Calculated properties

HSE06 gives YBaF5 (C2/c, monoclinic) a calculated bandgap energy of 9.58 eV.
HSE06 predicts that strontium ferrate(IV) (C2/m, monoclinic) has a calculated bandgap energy of 0.00 eV. In the lab, SrFeO3 (Pm-3m) shows a band gap of 0.0 eV (film, ellipsometry).
HSE06 predicts that IrHg2Li2O6 (C2/m, monoclinic) has a calculated bandgap energy of 1.32 eV.
r²SCAN predicts that Rh4AuZnGa2 (P4/mmm) has a calculated bandgap energy of 0.00 eV.
HSE06 predicts that MgCuYSe3 (Cmcm, orthorhombic) has a calculated bandgap energy of 1.86 eV.
r²SCAN gives SmPuN2Br (P21/m) (remark: 4f levels left out) a calculated bandgap energy of 0.61 eV.
HSE06 gives WTl2Br8 (C2/m, monoclinic) a calculated bandgap energy of 0.30 eV.
HSE06 gives PuPa2Ba3N6 (C2/m, monoclinic) a calculated bandgap energy of 0.00 eV.
HSE06 predicts that Rb2Pd3Se4 (Fddd) has a calculated bandgap energy of 1.62 eV.
HSE06 gives TiTlCsCl6 (P312, trigonal) a calculated bandgap energy of 2.94 eV.
HSE06 gives Cs3U3SnSe8 (R-3m) a calculated bandgap energy of 0.73 eV.
r²SCAN predicts that La2IrPt3Al4 (P-4m2) has a calculated bandgap energy of 0.00 eV.
HSE06 predicts that UCa2Rb2S6 (C2/m, monoclinic) has a calculated bandgap energy of 2.50 eV.
HSE06 predicts that FeLi3Cs2O4 (Ibam, orthorhombic) has a calculated bandgap energy of 3.88 eV.
HSE06 gives ZrPa2Sr3N6 (C2/m, monoclinic) a calculated bandgap energy of 0.00 eV.
r²SCAN gives NbPt (P4/mmm) a calculated bandgap energy of 0.00 eV. Experiment gives NbPt (phase not stated) a band gap of 0 eV (a metal, no gap).